- MgHg3Se4 [C2/m]: PET-MAD-S 1.6 (machine-learned potential) formation enthalpy -0.44 eV/atom
- Nb2MoO6 [P-31m], P-31m order with 67% unlike pairs: r2SCAN-L electronic DOS in a window of about ±0.4 eV centered on the Fermi energy 0.725 states/eV per atom
- Sc5Pt4Sn [P4/mmm]: HSE12s computed bandgap 0.00 eV
- CuHf2Sb3 [P-4m2]: HSE12+SOC (remark: doubtful: the k-mesh, or the interpolation on it, may be too coarse) electronic DOS in a window of about ±0.2 eV centered on the Fermi energy 0.327 states/eV per atom
- C4H5N3O5 [P-1], (001) plane strained biaxially by +0.75%: rVV10 volume 9.5 Å³ per atom; vs experimental value: unstrained C4H5N3O5 (P-1): volume 9.84 Å³/atom (170 K, diffraction)
- Sr2MgH6 [P-3m1], +2% strain along [11-20], no Poisson relaxation: mBEEF (remark: doubtful) hole effective mass m_h* harmonically averaged over directions 1.053 m₀
- GeSi7C2 [R3m], (11-20) plane strained biaxially by -0.5%: PBEsol electronic DOS in a window of about ±0.2 eV centered on the Fermi energy 0.109 states/eV per atom, ΔE vs. the undeformed cell 0.614 meV atom⁻¹, mean in-plane normal stress in the tension-positive convention -1.211 GPa
- GaAl2P3 [P3m1], +1.6% uniaxial strain along [0001]: r²SCAN volume 20.6 Å³ per atom